First-principles data

Within GFN1-xTB (tight binding), beta-Si3N4 (P63/m) (-1.5% uniaxial strain along [11-20]) is found to have a volume of 11.3 Å³ per atom. Experiment gives unstrained Si3N4 (P63/m) a volume of 10.42 Å³/atom (diffraction).
Nb₅Pt (Cmmm) was studied in WC, where its volume equals 17.2 Å³ per atom.
HfSnSe₂Te₂ (P3̄m1) (under uniaxial strain of -2.4% in the [0001] direction) was studied in rVV10, where its volume equals 28.7 Å³ per atom.
Within r²SCAN, CuZnVO₄ (Cmcm) is found to have a volume of 11.0 Å³ per atom.
Cd₂HgZnTe₄ (P4̄m2) was studied in Stillinger-Weber (force field), where its volume equals 32.4 Å³ per atom.
Within r²SCAN+SOC, V₃ReW₂P₆ (P3̄1m) is found to have a volume of 13.7 Å³ per atom.
Within r²SCAN+SOC, Ti₆CuSn₂ (P6̄2m) is found to have a volume of 17.7 Å³ per atom.
Within PET-MAD-S 1.6 (machine-learned potential), zinc-blende boron phosphide (F4̄3m) (under uniaxial strain of +1% in the [110] direction) is found to have a volume of 11.8 Å³ per atom. In experiments on unstrained BP (F-43m), the volume is 11.77 Å³/atom (diffraction).
Within B3LYP, stannite CuMn₂InSe₄ (-2.25% biaxial strain parallel to (001)) is found to have a volume of 25.9 Å³ per atom.
Within r²SCAN, Pb₅SeTe₄ (C2/m) is found to have a volume of 33.7 Å³ per atom.
YSc₂AlN₄ (R3̄m) was studied in PET-OMat-S (machine-learned potential), where its volume equals 11.5 Å³ per atom.
Within r²SCAN, SrInZn₂Ga (Imm2) is found to have a volume of 21.9 Å³ per atom.
PbZn₃Se₂Te₂ (Pm) was studied in HSE06, where its volume equals 28.8 Å³ per atom.
Within r²SCAN, GaB4As4Sb (Imm2) is found to have a volume of 16.2 Å³ per atom.
Within HSE06, TaFeCoSi (F4̄3m) is found to have a volume of 12.4 Å³ per atom.
Within r²SCAN+D3(BJ), Zn₃Ga₃Si₂TaO₁₄ (P321) is found to have a volume of 10.9 Å³ per atom.
CsRb2SbF6 (R3) was studied in r²SCAN+D4, where its volume equals 21.3 Å³ per atom.
Within PET-OMAD-S (machine-learned potential), Zn3Al5 (Cmmm) is found to have a volume of 15.5 Å³ per atom.
Within r²SCAN, CdZn₃Se₃Te (Cm) (under uniaxial strain of -3% in the [001] direction) is found to have a volume of 25.3 Å³ per atom.
Mg3Hf5ZrN3 (Cm) was studied in PBEsol, where its volume equals 17.0 Å³ per atom.
Sc2Au3Ag (P4mm) was studied in PET-OMat-S (machine-learned potential), where its volume equals 18.8 Å³ per atom.
Within PBEsol, Cd2Mg2ZnSe5 (R3m) is found to have a volume of 26.2 Å³ per atom.
Ba₂Cu₂STeSe (Cm) was studied in PBEsol, where its volume equals 24.9 Å³ per atom.
Within rev-vdW-DF2, SnSiSe₄ (I4̄) is found to have a volume of 28.7 Å³ per atom.
Within LDA, ZnHg3Te4 (Amm2) is found to have a volume of 31.6 Å³ per atom.
ZrTiMo₂Si₂ (P4mm) was studied in PET-MAD-S 1.6 (machine-learned potential), where its volume equals 16.3 Å³ per atom.
cubic cesium germanium tribromide (Pm3̄m) was studied in PBEsol, where its volume equals 32.8 Å³ per atom.
Within LDA, La₄Se₃O₄ (Amm2) (-2.4% biaxial strain parallel to (010)) is found to have a volume of 19.5 Å³ per atom. Experimentally, unstrained La4Se3O4 (Amm2) has a volume of 21.19 Å³/atom (diffraction).
Within OFR2, 2H-barium nickelate (P6₃/mmc) (under uniaxial strain of -1% in the [0001] direction) is found to have a volume of 12.8 Å³ per atom. In experiments on unstrained BaNiO3 (P63/mmc), the volume is 13.20 Å³/atom (diffraction).
Within rSCAN, magnesium boron nitride (P6₃/m) is found to have a volume of 10.0 Å³ per atom. Experiment gives Mg3BN3 (P63/mmc) a volume of 12.46 Å³/atom (diffraction).
Within BLYP, barium fluoride (P6̄2m) is found to have a volume of 18.9 Å³ per atom. Experimentally, BaF2 (Fm-3m) has a volume of 19.86 Å³/atom (diffraction).
InGa₅BAs₇ (R3m) (under uniaxial strain of -1.5% in the [0001] direction) was studied in PET-OMAD-S+D3(BJ) (machine-learned potential), where its volume equals 21.3 Å³ per atom.